Calculated properties

fluorite-type Al2Pt (No. 225), biaxially strained by +2% in the (001) plane by MEAM (force field) -> lowest optical phonon frequency at Γ (imaginary shown as negative) 294.5 cm⁻¹
BaCa3O (No. 221) by PBE+D3 -> lowest optical phonon frequency at Γ (imaginary shown as negative) -141.4 cm⁻¹
GeNa2NiO4 (No. 164) by PET-OMat-S (machine-learned potential) -> lowest optical phonon frequency at Γ (imaginary shown as negative) -155.0 cm⁻¹
chalcopyrite AgGaS2 by PET-OMat-S (machine-learned potential) -> lowest optical phonon frequency at Γ (imaginary shown as negative) 35.85 cm⁻¹
rutile O2Ti (No. 136) by PET-OMat-S (machine-learned potential) -> lowest optical phonon frequency at Γ (imaginary shown as negative) -117.7 cm⁻¹
Be3Cd4SeTe6 (No. 160) by PET-MAD-S 1.6 (machine-learned potential) -> lowest optical phonon frequency at Γ (imaginary shown as negative) 19.56 cm⁻¹
B2 AlNi, biaxially strained by +1% in the (001) plane by r2SCAN -> lowest optical phonon frequency at Γ (imaginary shown as negative) 303.4 cm⁻¹
AcBr3 (No. 176) by PBEsol -> lowest optical phonon frequency at Γ (imaginary shown as negative) 57.73 cm⁻¹, average ε_∞ 4.139, directionally averaged long-wavelength refractive index 2.034, signed birefringence (n_ε − n_ω) 0.081
IrNa4O4 (No. 87), at 5 GPa by PBEsol -> lowest optical phonon frequency at Γ (imaginary shown as negative) 158.9 cm⁻¹
BaNCSCl (P21/m), +1.5% uniaxial strain along [010] by PBE -> lowest optical phonon frequency at Γ (imaginary shown as negative) 56.03 cm⁻¹, average ε_∞ 3.312, directionally averaged long-wavelength refractive index 1.820
AlB2-type NbB2 (P6/mmm) by PET-OMat-S (machine-learned potential) -> lowest optical phonon frequency at Γ (imaginary shown as negative) 406.4 cm⁻¹
IPW, sheet, using the WPBr cell parameters by PBEsol -> lowest optical phonon frequency at Γ (imaginary shown as negative) 121.6 cm⁻¹
1T-PtSe2 (No. 164), at 2 GPa by LDA -> lowest optical phonon frequency at Γ (imaginary shown as negative) 166.3 cm⁻¹
WMoN2 (P-3m1) by PET-OMat-S (machine-learned potential) -> lowest optical phonon frequency at Γ (imaginary shown as negative) 130.5 cm⁻¹
L10 AgAu, biaxially strained by -0.5% in the (100) plane by PBE -> lowest optical phonon frequency at Γ (imaginary shown as negative) 91.05 cm⁻¹
TaNiSi (F-43m) by r2SCAN -> lowest optical phonon frequency at Γ (imaginary shown as negative) 237.5 cm⁻¹
calcite-type CCdO3, +4.5% biaxial strain parallel to (0001), zero out-of-plane strain by PBEsol -> lowest optical phonon frequency at Γ (imaginary shown as negative) 98.21 cm⁻¹, average ε_∞ 3.457, directionally averaged long-wavelength refractive index 1.859, signed birefringence (n_ε − n_ω) -0.295 [experiment: unstrained CCdO3 (R-3c): refractive index 1.605 (at 589 nm, along c, tabulated mineral optical data)]
Sr2CuAsO6 (Fm-3m) by PBEsol -> lowest optical phonon frequency at Γ (imaginary shown as negative) 39.00 cm⁻¹
AsCa3Sb (No. 221), +2.4% uniaxial deformation along [110], cell otherwise fixed by PBEsol -> lowest optical phonon frequency at Γ (imaginary shown as negative) -68.36 cm⁻¹
MoW (No. 65), +0.8% strain applied along the [001] axis by PET-OMat-S (machine-learned potential) -> lowest optical phonon frequency at Γ (imaginary shown as negative) 134.4 cm⁻¹
CrInO4Sr (No. 107) by CHGNet 0.3.0 (machine-learned potential) (remark: not the ground state) -> lowest optical phonon frequency at Γ (imaginary shown as negative) -197.2 cm⁻¹
O6PbSr2Ti (No. 225) by PBEsol -> lowest optical phonon frequency at Γ (imaginary shown as negative) -173.0 cm⁻¹, average ε_∞ 5.581
CdHgSSe (No. 160), -0.5% strain applied along the [0001] axis by r2SCAN -> lowest optical phonon frequency at Γ (imaginary shown as negative) 24.74 cm⁻¹
BiNbO6Sr2 (No. 25) by MACE-MPA-0 (machine-learned potential) -> lowest optical phonon frequency at Γ (imaginary shown as negative) -69.48 cm⁻¹